## La1 O3 Sc1 in P3m1
SevenNet-l3i5 (machine-learned potential) results
remark: without LO-TO splitting
highest Γ-point phonon frequency: 559 cm^-1

## Mo1 S2, 2D slab, strained +1.6% along both in-plane axes
REBO (force field) results
remark: without LO-TO splitting
highest Γ-point phonon frequency: 498 cm^-1

## cadmoselite (CdSe), -3% [0001] uniaxial strain
optB88-vdW results
remark: without LO-TO splitting
highest Γ-point phonon frequency: 186 cm^-1

## C2 Pd1 Rb2 in P-3m1, +1.5% (0001) biaxial strain
AM05 results
remark: without LO-TO splitting
highest Γ-point phonon frequency: 1814 cm^-1
expt.: unstrained C2 Pd1 Rb2 (P-3m1): highest zone-centre phonon = 1842 cm⁻¹ (powder, Raman)

## InBN2 in P-4m2, +0.5% uniaxial strain along [110]
LDA results
remark: without LO-TO splitting
highest Γ-point phonon frequency: 895 cm^-1

## wurtzite BeSe
PBEsol results
remark: without LO-TO splitting
highest Γ-point phonon frequency: 563 cm^-1
expt.: BeSe (F-43m): highest zone-centre phonon = 501 cm⁻¹ (film, Raman scattering)

## As1 Li2 N1 Pb1 in P4/mmm, under biaxial strain of +1% in the (001) plane, other dimensions fixed
PBE results
remark: without LO-TO splitting
highest Γ-point phonon frequency: 483 cm^-1

## ordered Hg0.5Zn0.5Se0.5Te0.5 in Pmm2
PET-OMAD-S (machine-learned potential) results
remark: without LO-TO splitting
highest Γ-point phonon frequency: 186 cm^-1

## A15 Mo3Os
r2SCAN results
remark: without LO-TO splitting
highest Γ-point phonon frequency: 270 cm^-1

## 1T-HfSe2 in P-3m1, -1% biaxial strain in the (0001) plane
PBE+D3(BJ) results
remark: without LO-TO splitting
highest Γ-point phonon frequency: 224 cm^-1

## As2 Hf2 S1 in P-3m1
PBE results
remark: without LO-TO splitting
highest Γ-point phonon frequency: 265 cm^-1

## RbK2Mn2F7 in I4/mmm, +1.5% biaxial strain in the (001) plane
MACE-MPA-0 (machine-learned potential) results
remark: not the ground state; without LO-TO splitting
highest Γ-point phonon frequency: 374 cm^-1

## B2 N1 P1 in P-6m2
PBE+D3(BJ) results
remark: without LO-TO splitting
highest Γ-point phonon frequency: 1350 cm^-1

## ordered In0.25Ga0.75As0.5Sb0.5 in P3m1
PET-MAD-S 1.6 (machine-learned potential) results
remark: without LO-TO splitting
highest Γ-point phonon frequency: 252 cm^-1

## Ag3BS3 in R-3c
SevenNet-0 (machine-learned potential) results
remark: doubtful: it relaxed to a cell whose proportions differ from the given one's by over 8%; without LO-TO splitting
highest Γ-point phonon frequency: 719 cm^-1

## ordered InP0.25As0.75 in Pmm2, +3.6% (001) biaxial strain
PBE results
remark: without LO-TO splitting
highest Γ-point phonon frequency: 277 cm^-1

## Ge1 Ti1 in P63/mmc
PBE results
remark: without LO-TO splitting
highest Γ-point phonon frequency: 314 cm^-1

## As2 Se3 in C2/m, +2% (100) biaxial strain
PET-OMat-S+D3(BJ) (machine-learned potential) results
remark: without LO-TO splitting
highest Γ-point phonon frequency: 240 cm^-1

## ordered Sn0.5Si0.5O2 in Cmmm, -1% [001] uniaxial strain
PBE results
remark: without LO-TO splitting
highest Γ-point phonon frequency: 804 cm^-1

## Cd1 Te1, +1% [001] uniaxial strain, lateral dimensions fixed
PBE results
remark: without LO-TO splitting
highest Γ-point phonon frequency: 143 cm^-1
expt.: unstrained Cd1 Te1 (F-43m): highest zone-centre phonon = 141 cm⁻¹ (Raman scattering)

## ordered Hg0.5Zn0.5O in R3m
LDA results
remark: without LO-TO splitting
highest Γ-point phonon frequency: 589 cm^-1

## wurtzite InN in P63mc
PET-MAD-S 1.6 (machine-learned potential) results
remark: without LO-TO splitting
highest Γ-point phonon frequency: 572 cm^-1
expt.: InN (F-43m): highest zone-centre phonon = 457 cm⁻¹ (film, Raman scattering)

## ordered Ba0.5Sr0.5TiO3 in P4/mmm, +1.5% [001] uniaxial strain, lateral dimensions fixed
PET-OMAD-S (machine-learned potential) results
remark: without LO-TO splitting
highest Γ-point phonon frequency: 656 cm^-1

## Al1 P1 V6 in Pm-3
SevenNet-l3i5 (machine-learned potential) results
remark: without LO-TO splitting
highest Γ-point phonon frequency: 352 cm^-1

## Lu4Sb2O in I4/mmm
MACE-MPA-0 (machine-learned potential) results
remark: doubtful: it relaxed to a cell whose proportions differ from the given one's by over 8%; without LO-TO splitting
highest Γ-point phonon frequency: 329 cm^-1

## Cs1 Li1 O1 in Cmcm
PBEsol results
remark: without LO-TO splitting
highest Γ-point phonon frequency: 815 cm^-1

## Hg1 In2 Se4 in I-4, +0.75% (001) biaxial strain
PBE results
remark: without LO-TO splitting
highest Γ-point phonon frequency: 199 cm^-1

## ordered Sc0.5Al0.5N in P4/mmm, with the lattice vectors of ScGaN2
MACE-MPA-0 (machine-learned potential) results
remark: without LO-TO splitting
highest Γ-point phonon frequency: 512 cm^-1

## Ge1 N2 Zr1 in P-6m2
PW91 results
remark: without LO-TO splitting
highest Γ-point phonon frequency: 556 cm^-1

## ordered GeS0.5Se0.5, 2D slab
PBE results
remark: doubtful: it relaxed to a cell whose proportions differ from the given one's by over 8%; without LO-TO splitting
highest Γ-point phonon frequency: 297 cm^-1

## Al3 As1 P1 Sb1 in P3m1
PBE results
remark: without LO-TO splitting
highest Γ-point phonon frequency: 407 cm^-1

## Ge1 Si5 in Pmma, external pressure of 1.5 GPa
Tersoff (force field) results
remark: without LO-TO splitting
highest Γ-point phonon frequency: 542 cm^-1